Computed values

Within rev-vdW-DF2, InS (space group No. 187) is found to have a calculated band gap E_g of 0.6 eV. Measurements on InS (orthorhombic, Pnnm) find a band gap of 2.11 eV (single crystal, 10 K, optical absorption).
hexagonal Ge2Sb2Te5 (shear strain of +3.6% between the [11-20] and [0001] directions) was studied in PBE0@PBE (remark: doubtful: the k-points may have missed a band edge, or a crossing of bands), where its calculated band gap E_g equals 1.0 eV. When unstrained Ge2Sb2Te5 (hexagonal, P-3m1) is measured, the optical gap is 0.5 eV.
Within DFT (PBEsol), BaCdAsF (space group P4/nmm) (on the lattice of BaCdSbF) is found to have a calculated band gap E_g of 0.7 eV.
CoF4Li (space group No. 14) (FM) was studied in DFT (PBEsol) (remark: doubtful: the gap is so narrow that the bands may be crossed or inverted), where its calculated band gap E_g equals 0.1 eV.
GaP2Y (space group No. 156) (keeping the InGaP2 lattice) was studied in GW (G₀W₀@PBE), where its calculated band gap E_g equals 1.1 eV.
AsB2N (space group No. 115) was studied in GFN1-xTB (tight binding), where its calculated band gap E_g equals 2.1 eV.
Within DFT (PBEsol), O2Ti (space group No. 137) is found to have a calculated band gap E_g of 2.5 eV. In experiments on O2Ti (anatase, I41/amd), the band gap is 3.2 eV.
A 2D slab of SSeW (isotropic in-plane strain of +0.8%) was studied in PBE0@PBE, where its calculated band gap E_g equals 2.9 eV.